* LiSr2HgSnBi in P3m1: r2SCAN crystal density 6.54 g cm⁻³, energy above the convex hull of competing phases 12 meV per atom, energy of cohesion 2.68 eV per atom, density of states at the Fermi level 0.01 per eV per atom
* monoclinic Hf₂Nb₂C₃ in C2/m, #12: r2SCAN crystal density 10.24 g cm⁻³, energy above the convex hull of competing phases 20 meV per atom, density of states at the Fermi level 0.30 per eV per atom
* hexagonal RbVF₃ in P6₃cm, #185: r²SCAN+U mean atomic volume 17 Å³/atom [measured: RbVF3 (Pm-3m): volume = 14.63 Å³/atom (diffraction)]
* orthorhombic YNi₂C₂ in Pmc2₁, #26: r2SCAN crystal density 6.12 g cm⁻³, energy above the convex hull of competing phases 268 meV per atom, energy of cohesion 5.82 eV per atom, density of states at the Fermi level 0.38 per eV per atom
* Ba4Mg5In2P8 in Fddd: HSEsol calculated minimum direct energy gap 1.19 eV, calculated band gap with SOC 1.18 eV, crystal density 4.12 g cm⁻³, energy above the convex hull of competing phases 56 meV per atom
* HfZr4C4 in C2/m: r2SCAN net magnetization 0.0 μ_B/atom
* Li2MgAs2 in C2/m: r²SCAN+rVV10 mean atomic volume 17 Å³/atom
* rhombohedral FeAlCr₂O₆ in R3, #146: r²SCAN+U highest magnetic moment on any atom 3.91 Bohr magnetons, volume magnetization μ0M 0.00 T, energy of the lowest non-ferromagnetic order relative to the ferromagnetic state -99.9 meV per magnetic atom
* monoclinic ZnSn₂SiO₅ in P2₁, #4: r²SCAN+rVV10 calculated minimum direct energy gap 2.48 eV
* wurtzite MnO(0001) surface: r2SCAN (remark: may be polar) surface energy per unit area 1.3 J/m²
* tetragonal LiCo₄Mn₅Si₁₀N₂₀ in I-4, #82: r2SCAN net magnetization 0.3 μ_B/atom
* monoclinic Sc₂S₅ in C2/c, #15: r²SCAN+rVV10 crystal density 3.10 g cm⁻³, energy above the convex hull of competing phases 63 meV per atom, energy of cohesion 4.92 eV per atom
* Al2TiTe5 in P21/m: r²SCAN+rVV10 crystal density 4.87 g cm⁻³, energy above the convex hull of competing phases 39 meV per atom, energy of cohesion 3.72 eV per atom, density of states at the Fermi level 0.22 per eV per atom
* trigonal Y₂AgNiO₅ in P3, #143: r²SCAN+U (remark: the magnetic order is undecided) highest magnetic moment on any atom 1.59 Bohr magnetons, Fermi-level spin polarization magnitude 97 %
* triclinic Pr₂B₄O₈ICl in P-1, #2: r²SCAN+rVV10 crystal density 4.60 g cm⁻³, energy above the convex hull of competing phases 20 meV per atom
* Pd2SnBi2 in C2/m: r²SCAN+rVV10 net magnetization 0.0 μ_B/atom